compound	space group	system	experiment	theory	remark	result
willemite-II Si3N4	I-43d	neutral N vacancy, 28-atom cell	-	r²SCAN+D3(BJ)	-	total magnetic moment per cell 1 Bohr magnetons; maximum local spin moment 0.103 Bohr magnetons
D0a MoNi$_3$(100) slab	-	4.2 Å film	-	DFT (PBE)	-	DOS near E$_F$ (about ±0.2 eV) 0.893 states/eV per atom
nevskite (BiSe)	P-3m1	neutral Se vacancy (site 1 of 3), 36-atom cell	-	DFT (LDA)	-	calculated HOMO-LUMO gap 0.000 eV
Mo$_3$TlTe$_3$	P6$_3$/m, No. 176	-	volume = 25.20 Å³/atom (diffraction)	DFT (PBE)	-	cell volume per atom 27.6 Å^3/atom
4H-SiC	P63mc	-	a = 3.08 Å (4H, may contain about 1 at% Al, X-ray diffraction)	DFT (PBEsol)	-	lattice parameter along the a axis 3.078 Å; cell length c 10.07 Å
Pt3Pd2	C2/m	Ni substituting for Pd, 1 in 12	-	r²SCAN+rVV10	-	total magnetic moment per cell 8.293 Bohr magnetons; maximum local spin moment 1.173 Bohr magnetons
Ta$_4$RuNi	I422, No. 97	-	-	MACE-MPA-0 (machine-learned potential)	-	single-crystal elastic constant C44 67.23 GPa
zincblende zinc(II) sulfide(110) slab	F-43m, No. 216	3.8 Å film	electron affinity = 3.8 eV ((110) face, photoemission ionisation energy minus band gap)	DFT (PBE)	-	electron affinity (EA) 3.17 eV
InGaSSe	P3m1, No. 156	2D sheet, 2 layers	-	PBE+D3	-	calculated smallest valence-to-conduction band gap at the same k-point 1.306 eV
ordered In$_{0.5}$Al$_{0.5}$P	P-4m2, No. 115	-	-	DFT (r2SCAN)	-	cell volume per atom 23.0 Å^3/atom
WSeTe	-	Sb$_{\mathrm{W}}$ defect in a sheet, 1 in 12	-	vdW-DF-cx	doubtful: it includes the strain energy of another functional's geometry	ΔE$_{sub}$ 3.06 eV
magnesium dicarbide (MgC$_2$)	I4/mmm, No. 139	(001) face, 14.1 Å film	-	DFT (PBEsol)	-	E$_{surf}$ 1.08 J m⁻²
Ni$_3$Sn$_2$(001) slab	Pnma, No. 62	4.1 Å film	-	DFT (PBE)	-	DOS near E$_F$ (about ±0.2 eV) 0.961 states/eV per atom
RuCoNi$_2$PtAl$_5$	Amm2, No. 38	-	-	DFT (PBE)	-	DOS near E$_F$ (about ±0.4 eV) 0.407 states/eV per atom; spin polarisation of the electronic states near the Fermi level -3.58 %; maximum local spin moment 0.750 Bohr magnetons; mixing energy relative to RuCoNi$_3$Al$_5$ and RuCoPt$_3$Al$_5$ in the Amm2 structure -0.865 meV atom⁻¹
δ′-NbN	P63/mmc	-	NbN (phase not stated): formation enthalpy = -236.4 kJ/mol, or -1.225 eV/atom (298.15 K)	DFT (PBEsol)	-	formation energy per atom -1.23 eV atom⁻¹
LaIr$_3$	C2/m, No. 12	neutral C$_{\mathrm{i}}$ defect, 36-atom cell, Ir-rich	-	PET-MAD-S 1.6 (machine-learned potential)	-	defect formation enthalpy ΔH$_f$ 1.21 eV